Computed values

Calculations on Hf4AlP (I422) with DFT-r2SCAN yield a nearest neighbours (Al–P) of 2.59 Å and a nearest neighbours (Hf–Al) of 2.81 Å. Calculations on Ba2Au4ZnGa3 (P-4m2) with DFT-r2SCAN yield a quadrupole coupling size (Zn) of 14.2 MHz and a highest NQR line (Zn) of 4.26 MHz. Calculations on Ti4MoCo3 (P4/mmm) with DFT-r2SCAN yield a permittivity at 633 nm (ε1) of 6.6 and a permittivity at 633 nm (ε2) of 24. With r2SCAN+rVV10, we obtain for LiAgI2Br6 (P-1) a nearest neighbours (Ag–Br) of 2.49 Å, a nearest neighbours (Li–Br) of 2.61 Å and a nearest neighbours (I–Br) of 2.62 Å. Calculations on AuInTe (P3m1) with r2SCAN+rVV10 yield an absorption of a small sphere in water (400 to 700 nm) of 13 μm²/μm³ and an absorption of a small sphere in water (700 to 1350 nm) of 4.1 μm²/μm³. With r2SCAN + SOC, we obtain for BaCa(HPO4)2 (P21/c) a valence spin splitting of 0.00 meV, a valence spin splitting coefficient α of 0.00 eV Å, a conduction spin splitting of 0.00 meV and a conduction spin splitting coefficient α of 0.00 eV Å. Calculations on Mg8Rh (I4/mmm) with DFT-r2SCAN yield a mean interband ε2 from 800 to 2500 nm of 47. With DFT-r2SCAN, we obtain for orthorhombic magnesium silicon nitride a mean Bader charge (Mg) of 1.70 e, a mean Bader charge (Si) of 3.17 e and a mean Bader charge (N) of -2.44 e. With r2SCAN+rVV10, we obtain for SrAg2SnSe2S2 (C2) an electron effective mass of 0.28 electron masses. In the lab, BiI3 (R-3) shows a bulk modulus of 14 GPa (trigonal layered R-3, synchrotron XRD in diamond anvil cell). With r2SCAN+rVV10, we obtain for rhombohedral bismuth iodide (R-3) a gap slope with pressure of -78.0 meV/GPa, a theoretical gap slope with log volume of 0.93 eV, a theoretical least direct gap slope with log volume of 1.00 eV and a hydrostatic bulk modulus of 11.9 GPa. Calculations on LaBiO2Br2 (P4mm) with r2SCAN+rVV10 yield an electron mass (in the ab plane) of 0.27 m_e and an electron mass (along c) of 0.37 m_e. Calculations on La2MnO2Se2 (P-4m2) with DFT-r2SCAN yield a volume of 21.3 Å³ per atom. With DFT-r2SCAN, we obtain for Ti3CSe3 (P21/m) a resistivity times mean free path along worst axis of 377 ×10⁻¹⁶ Ω m². With DFT-r2SCAN, we obtain for Th3NpN6 (R-3) a volume of 17.1 Å³ per atom. Calculations on Pb2(HF2)(PF6)F2 (P-1) with DFT-HSE06 yield a theoretical band gap of 6.97 eV. With DFT-r2SCAN, we obtain for ZrRuRhZn (Pmmm) a field gradient Vzz (Zr) of 0.89 ×10²¹ V/m², a field gradient's asymmetry (Zr) of 0.77, a quadrupole coupling size (Zr) of 3.80 MHz, a highest NQR line (Zr) of 1.04 MHz, a field gradient Vzz (Ru) of -8.87 ×10²¹ V/m² and a field gradient's asymmetry (Ru) of 0.15. Calculations on LiBaH3 (Pm-3m) with DFT-r2SCAN yield a distance to the next valence band of 1.86 eV. Calculations on C19H14NOPS (P-1) with r2SCAN+rVV10 yield an electron density of states mass of 13 m_e, an effective density of conduction states at 300 K of 1.1e+21 per cm³, a distance to the next conduction band of 0.00 eV, a hole mass of 18 m_e, a hole density of states mass of 8.2 m_e and an effective density of valence states at 300 K of 5.9e+20 per cm³. With r2SCAN+rVV10, we obtain for Rb2AgCmBr6 (Fm-3m) a distance to the next valence band of its spin of 0.00 eV. With r2SCAN+rVV10 shifted to the HSE06 gap, we obtain for Pb2PdBr6 (P21/c) a theoretical onset above band gap of 0.13 eV, an onset of direct absorption at 10 per μm of 2.56 eV, a direct absorption at 589 nm of 0.00 per μm and an efficiency of an ideal solar cell 0.5 μm thick by direct absorption of 11.4 %. Calculations on HfZrB4 (Immm) with DFT-r2SCAN yield a theoretical band gap of 0.00 eV. With DFT-r2SCAN, we obtain for Y2RuAl3 (R-3m) an interband ε2 (3 eV) of 12 and an interband ε2 (5 eV) of 9.2. Calculations on BaAu2SiSeS3 (P1) with r2SCAN+rVV10 yield an electron density of states mass of 0.32 m_e, an effective density of conduction states at 300 K of 4.5e+18 per cm³, a distance to the next conduction band of 1.82 eV, a hole mass of 0.47 m_e, a hole density of states mass of 0.58 m_e and an effective density of valence states at 300 K of 1.1e+19 per cm³. With r2SCAN+rVV10 shifted to the HSE06 gap, we obtain for Ba2BiI (R-3m) a refractive index at 589 nm (across c) of 3.02 and a refractive index at 589 nm (along c) of 2.98. Calculations on Fr2TlLaI6 (Fm-3m) with r2SCAN+rVV10 shifted to the HSE06 gap yield a refractive index at long wavelengths of 1.95, an electronic permittivity of 3.81, a refractive index at 589 nm of 2.04, a Abbe number of 15, an onset of direct absorption at 1 per μm of 3.76 eV and a theoretical onset above band gap of 0.12 eV. With r2SCAN+rVV10, we obtain for SbBO3 (Cc) a hole mass (at 10° from [10−1]) of 0.98 m_e, a hole mass (at 25° from [101]) of 1.5 m_e and a hole mass (along b) of 1.7 m_e. Calculations on KAcO2 (R-3m) with r2SCAN shifted to the HSE06 gap yield an onset of direct absorption at 1 per μm of 5.14 eV, a theoretical onset above band gap of 0.60 eV, an onset of direct absorption at 10 per μm of 5.51 eV, a direct absorption at 589 nm of 0.00 per μm and an efficiency of an ideal solar cell 0.5 μm thick by direct absorption of 0.0 %. With DFT-r2SCAN, we obtain for MoMn3B4 (Pm) an elastic constant (C44) of 219 GPa, an elastic constant (C55) of 165 GPa, an elastic constant (C66) of 206 GPa, an elastic constant (C15) of -9.1 GPa, an elastic constant (C25) of 1.1 GPa and an elastic constant (C35) of -16.3 GPa. Calculations on C6H8ClCuN2 (C2/c) with r2SCAN+rVV10 shifted to the HSE06 gap yield a theoretical onset above band gap of 0.00 eV, an onset of direct absorption at 10 per μm of 2.60 eV, a direct absorption at 589 nm of 0.00 per μm and an efficiency of an ideal solar cell 0.5 μm thick by direct absorption of 11.4 %. With DFT-r2SCAN, we obtain for RhPt3Al2 (Pmc21) a colour CIELAB (L*) of 81, a colour CIELAB (a*) of 0.00, a colour CIELAB (b*) of 4 and a colour CIELAB (C*) of 4. With r2SCAN+rVV10, we obtain for IrTe6Br3 (R-3c) an electrons per atom (filled shells, Br 4p) of 5.4 and a band centre from the valence band top (filled shells, Br 4p) of -2.13 eV. With DFT-r2SCAN, we obtain for VRuAs (Pnma) a largest spin moment within a sphere of 1.82 μB, a mean spin splitting in the top 1 eV of filled states of 0.038 eV, a mean spin splitting in the bottom 1 eV of empty states of 0.059 eV and a best other order less best altermagnet of 22 meV per magnetic atom.